When Cs2Ba2BiSb (space group P-4m2, #115) is calculated with r2SCAN+D3(BJ)-ATM, the CBM effective mass is 0.24 m₀.

We ran PBEsol+SOC on Fe3Ge (space group Fm-3m, #225) (ε = +2.4% along [111], all other strain components zero) and found that its net spin moment is 1.48 μ_B/atom. When unstrained Fe3Ge (Fm-3m) is measured, the saturation moment per atom is 1.323 μB (saturation magnetisation).

We ran rVV10 on ZrTi2SSe5 (space group P3m1, #156) and found that its density of electronic states g(E) within roughly 0.2 eV on either side of the Fermi level is 0.248 states/eV per atom, its polycrystalline shear modulus in the Voigt-Reuss-Hill approximation is 23.46 GPa, its aggregate Young's modulus Y (VRH) is 58.26 GPa, its C11 is 110.8 GPa, its C12 is 26.68 GPa and its C13 is 13.78 GPa.

When BaCoRhGe2 (space group I-4m2) is calculated with optB86b-vdW, the cell volume per atom is 20.1 Å³/atom.

We ran DFT-PBEsol on LaCdAsO (space group P4/nmm, #129) (remark: doubtful) and found that its static k value is 27.9.

When RhClI2 (space group C2/m, #12) is calculated with r2SCAN+D3(BJ), the formation energy is -0.71 eV/atom.

We ran PET-MAD-S 1.6 (machine-learned potential) on Cu3Al5 (space group Cmm2, #35) and found that its formation energy is -0.09 eV/atom.

We ran PET-MAD-S 1.6 (machine-learned potential) on Fr2RbH3 (space group I4/mmm) and found that its formation energy is -0.13 eV/atom.

When BaHOAt (space group C2/m, #12) is calculated with DFT-PBEsol, the CBM effective mass is 0.27 m₀.

We ran rMS-RPBEl on RuPdNi2Si2 (space group P4mm, #99) and found that its cell volume per atom is 12.3 Å³/atom.

We ran DFT-PBEsol on HfZrMoCo (space group P4mm) and found that its density of electronic states g(E) within roughly 0.2 eV on either side of the Fermi level is 0.944 states/eV per atom, its average Fermi velocity is 3.023 10⁵ m/s, its spin polarization near the Fermi level is -8.61 %, its polycrystalline shear modulus in the Voigt-Reuss-Hill approximation is 52.77 GPa, its aggregate Young's modulus Y (VRH) is 143.1 GPa and its C11 is 237.0 GPa.

When CsCdAs (space group P4/nmm, #129) is calculated with PET-MAD-S 1.6 (machine-learned potential), the C44 is 11.33 GPa, the Poisson's ratio (Voigt–Reuss–Hill average) is 0.227, the polycrystalline longitudinal sound velocity is 2.603 km/s, the polycrystalline transverse sound velocity is 1.547 km/s and the Debye temperature from elastic constants is 160.8 K.

When BiSb3S2Te4 (space group R3m, #160) is calculated with rVV10, the calculated energy band gap is 0.39 eV.

We ran SevenNet-l3i5 (machine-learned potential) on Ti2NbSi2 (space group P4/mbm, #127) and found that its formation energy is -0.75 eV/atom.

We ran DFT-PBEsol on BeCdZn2Te4 (space group P-4m2) and found that its hole effective mass (harmonic mean over directions) is 0.220 m₀, its polycrystalline shear modulus in the Voigt-Reuss-Hill approximation is 22.96 GPa, its aggregate Young's modulus Y (VRH) is 59.74 GPa, its C11 is 85.22 GPa and its C12 is 23.64 GPa.

When Sn5Si2C (space group P3m1, #156) is calculated with DFT-PBEsol, the formation energy is 0.41 eV/atom.

When SnPbAuCl7 (space group P1, #1) is calculated with PET-MAD-S 1.6 (machine-learned potential), the cell volume per atom is 28.1 Å³/atom.

When ZrSi (zirconium monosilicide) (space group F-43m, #216) is calculated with DFT-r2SCAN, the ΔE relative to Cmcm is 1323 meV/atom.

We ran TM on TiGe (space group P6_3/mmc, #194) and found that its cell volume per atom is 17.1 Å³/atom.

We ran DFT-r2SCAN on MnIr2Ga (space group P4/mmm) and found that its cell parameter a is 4.253 angstrom, its unit cell dimension c is 3.052 angstrom, its D_calc is 15.31 g/cm³ and its avg. NN distance rNN is 2.617 angstrom.

When RbBaP (space group F-43m) is calculated with DFT-PBEsol, the compression modulus is 25 GPa.

We ran DFT-PBEsol on Sn3PbSi2 (space group Imm2) and found that its frequency of the lowest Γ-point optical mode (negative values denote imaginary frequencies) is 29.68 1/cm.

When Be3Hg2ZnS6 (space group P3m1, #156) (ε_biax = -3.6% in the (0001) plane) is calculated with DFT-r2SCAN, the cell volume per atom is 17.7 Å³/atom.

When GeSi7 (space group Pmm2, #25) is calculated with DFT-PBEsol, the calculated Eg^dir is 0.546 eV.

When NbW2Mo (space group Fm-3m, #225) is calculated with rev-vdW-DF2, the compression modulus is 274 GPa.

We ran DFT-PBEsol on BaPd4O8 (space group R-3m, #166) (remark: without LO-TO splitting) and found that its maximum zone-center phonon frequency (no LO-TO splitting) is 525 1/cm.

We ran PET-OMat-S (machine-learned potential) on Ca2CdZnO4 (space group I-42m) (remark: doubtful: it relaxed to a cell whose proportions differ from the given one's by over 8%) and found that its frequency of the lowest Γ-point optical mode (negative values denote imaginary frequencies) is 107.7 1/cm.

We ran r2SCAN+D3(BJ)-ATM on Be2CdZnTe4 (space group P3m1, #156) and found that its calculated energy band gap is 1.72 eV.

When ZrSSe (space group P3m1, #156) (ε_biax = +1% in the (0001) plane) is calculated with r2SCAN+D3(BJ), the lattice strain perpendicular to the (0001) planes is -0.465 %.

We ran DFT-PBEsol on MgZnSiO4 (space group Imma, #74) and found that its Debye temperature from elastic constants is 709.5 K.

When NbAuAl (space group P-6m2, #187) (at the lattice parameters of HfAuAl) is calculated with DFT (LDA), the density of electronic states g(E) within roughly 0.2 eV on either side of the Fermi level is 0.596 states/eV per atom and the average Fermi velocity is 2.637 10⁵ m/s.

When Sc2MoGa3 (space group R-3m, #166) is calculated with PET-OMAD-S (machine-learned potential), the polycrystalline shear modulus in the Voigt-Reuss-Hill approximation is 56.98 GPa, the aggregate Young's modulus Y (VRH) is 144.8 GPa, the C11 is 162.2 GPa, the C12 is 62.73 GPa, the C13 is 72.41 GPa and the C33 is 222.4 GPa.